Q: What does PET-OMAD-S (machine-learned potential) give for InRhHf4 (P4/mmm, tetragonal) (-2.4% biaxial strain in the (001) plane) (remark: without LO-TO splitting)?
A: The highest-frequency Γ mode without LO–TO splitting is 154 cm-1.

Q: What does PET-OMAD-S (machine-learned potential) give for Zn5Au (P-62m, hexagonal) (at 10 GPa) (remark: without LO-TO splitting)?
A: The highest-frequency Γ mode without LO–TO splitting is 247 cm-1.

Task: estimate the AM05 result for antiperovskite SnSr3O (Pm-3m, cubic) (remark: without LO-TO splitting).
Answer: highest-frequency Γ mode without LO–TO splitting 242 cm-1

Q: What does r2SCAN give for potassium tantalate (Pm-3m, cubic) (started as Pm-3m) (remark: without LO-TO splitting)?
A: The highest-frequency Γ mode without LO–TO splitting is 531 cm-1.
Measurements on it find a highest zone-centre phonon of 838 cm⁻¹ (cubic perovskite, 295 K, infrared reflectance).

Task: estimate the PBEsol result for InPd (P63/mmc) (remark: without LO-TO splitting).
Answer: highest-frequency Γ mode without LO–TO splitting 194 cm-1

Task: estimate the MACE-MPA-0 (machine-learned potential) result for CdTlGaSe2Te2 (C2) (remark: without LO-TO splitting).
Answer: highest-frequency Γ mode without LO–TO splitting 210 cm-1

Q: What does PBEsol give for BaAs3 (C2/m, monoclinic) (remark: without LO-TO splitting)?
A: The highest-frequency Γ mode without LO–TO splitting is 242 cm-1.

Task: estimate the r2SCAN result for NiAs-type ScTe (P63/mmc) (+2% biaxial strain in the (11-20) plane, other dimensions held) (remark: without LO-TO splitting).
Answer: highest-frequency Γ mode without LO–TO splitting 194 cm-1

Task: estimate the PET-OMat-S (machine-learned potential) result for MgCdGe2As4 (I-4) (+2% uniaxial strain along [100]) (remark: without LO-TO splitting).
Answer: highest-frequency Γ mode without LO–TO splitting 276 cm-1

Task: estimate the PBEsol result for Li2SnF6 (P-31m) (remark: without LO-TO splitting).
Answer: highest-frequency Γ mode without LO–TO splitting 550 cm-1

Q: What does PET-MAD-S 1.6 (machine-learned potential) give for TiTaN (P-3m1, trigonal) (remark: without LO-TO splitting)?
A: The highest-frequency Γ mode without LO–TO splitting is 572 cm-1.

Task: estimate the r2SCAN result for Ni5V (P-62m, hexagonal) (remark: without LO-TO splitting).
Answer: highest-frequency Γ mode without LO–TO splitting 311 cm-1

Q: What does PET-MAD-S 1.6 (machine-learned potential) give for Bi2TlAl (I-42d, tetragonal) (remark: without LO-TO splitting)?
A: The highest-frequency Γ mode without LO–TO splitting is 282 cm-1.

Task: estimate the PBEsol result for KRb4H5 (R-3m, rhombohedral) (-3% biaxial strain in the (0001) plane) (remark: without LO-TO splitting).
Answer: highest-frequency Γ mode without LO–TO splitting 776 cm-1

Q: What does optB88-vdW give for rock-salt yttrium nitride (+3% uniaxial strain along [001]) (remark: without LO-TO splitting)?
A: The highest-frequency Γ mode without LO–TO splitting is 226 cm-1.

Task: estimate the PBEsol result for zinc-blende InP (F-43m) (+3.6% shear strain between [001] and [110]) (remark: without LO-TO splitting).
Answer: highest-frequency Γ mode without LO–TO splitting 298 cm-1
Experiment gives unstrained InP (zinc blende (B3), F-43m) a highest zone-centre phonon of 306.9 cm⁻¹ (confocal micro-Raman).